DFT results

HSE12 run on AgCo2BO4 in I-42m (remark: not the ground state) finished: total magnetic moment per atom = 0.75 μB per atom
r2SCAN+SOC run on SrCo2In2 in I4/mmm, on the lattice of SrIr2In2 finished: total magnetic moment per atom = 0.63 μB per atom
PBEsol+SOC run on Sc5FeSe6 in P-31m (remark: not the ground state) finished: total magnetic moment per atom = 0.18 μB per atom
DFT-r2SCAN run on Mg2Mn5STe6 in R3m (remark: not the ground state) finished: total magnetic moment per atom = 1.79 μB per atom
DSH run on YFeB2O6 in R-3 (remark: not the ground state) finished: total magnetic moment per atom = 0.50 μB per atom
DFT-HSE06 run on VAu7 in Fm-3m finished: total magnetic moment per atom = 0.37 μB per atom
PBEsol+SOC run on ScMnAu4 in P4/mmm finished: total magnetic moment per atom = 0.64 μB per atom
r2SCAN+rVV10 run on cubic manganese hexafluorozirconate, +0.5% biaxial strain in the (001) plane finished: total magnetic moment per atom = 0.62 μB per atom
N12-SX run on MoN2F4 in P-1, at 4 GPa finished: total magnetic moment per atom = 0.29 μB per atom
TPSS run on FeIr5 in Cmmm, +2.4% uniaxial strain along [100], other dimensions held finished: total magnetic moment per atom = 0.00 μB per atom
DFT (LDA) run on D03 Fe3Ge, +2% biaxial strain in the (110) plane finished: total magnetic moment per atom = 1.32 μB per atom; vs experiment: unstrained Fe3Ge (Fm-3m): saturation moment per atom 1.323 μB (saturation magnetisation)
DFT-PBEsol run on CoPt3 in Pm-3m, -1.5% biaxial strain in the (001) plane finished: total magnetic moment per atom = 0.70 μB per atom; vs experiment: unstrained Co0.25Pt0.75 (Pm-3m): saturation moment per atom 0.7 μB
DFT (LDA) run on Ag3CoAl4 in P4/mmm finished: total magnetic moment per atom = 0.03 μB per atom
PBEsol+SOC run on BaMnSb in P4/nmm (remark: not the ground state) finished: total magnetic moment per atom = 1.31 μB per atom
DFT-PBEsol run on CoBi2O6 in P-31m (remark: doubtful: two programs disagree under PBEsol) finished: total magnetic moment per atom = 0.31 μB per atom
DFT-HSE06 run on CoNiCu in P3m1 finished: total magnetic moment per atom = 0.93 μB per atom
PBEsol+SOC run on La2CrNiO6 in R-3 finished: total magnetic moment per atom = 0.40 μB per atom
HLE17 run on L12 MnPt3 in Pm-3m, +1.6% biaxial strain in the (110) plane finished: total magnetic moment per atom = 1.24 μB per atom; vs experiment: MnPt3 (Pm-3m): net moment 1.01 μB/atom (give or take 0.08, on a bulk sample)
DFT-r2SCAN run on CdI2-type vanadium(IV) telluride, +4.5% shear strain between [1-100] and [11-20] finished: total magnetic moment per atom = 0.43 μB per atom
DFT-PBEsol run on Sr2LaRuO6 in R-3 (remark: not the ground state) finished: total magnetic moment per atom = 0.30 μB per atom
HISS run on diiron silicide in P-3m1 finished: total magnetic moment per atom = 1.68 μB per atom
r2SCAN+rVV10 run on Fe2Ga2S5 in P-3m1 (remark: not the ground state) finished: total magnetic moment per atom = 0.89 μB per atom
SCAN run on TiFeB2 in Amm2 finished: total magnetic moment per atom = 0.49 μB per atom
DFT-PBEsol run on VAu5 in P2/m, +1.5% biaxial strain in the (001) plane finished: total magnetic moment per atom = 0.00 μB per atom